First-principles data

r²SCAN+D3(BJ) predicts that HfSnS3Se (Pm) has a volume per atom of 23.6 Å3/atom.

SevenNet-0 (machine-learned potential) predicts that CMo2Zn (R-3m) has a volume per atom of 13.5 Å3/atom.

DFT (PBEsol) gives C3Hf2Ru2 (C2/m) a volume per atom of 12.2 Å3/atom.

EAM (force field) predicts that B11 TiAg (P4/nmm) has a volume per atom of 17.7 Å3/atom. When TiAg (P4/mmm) is measured, the volume is 17.17 Å³/atom (diffraction).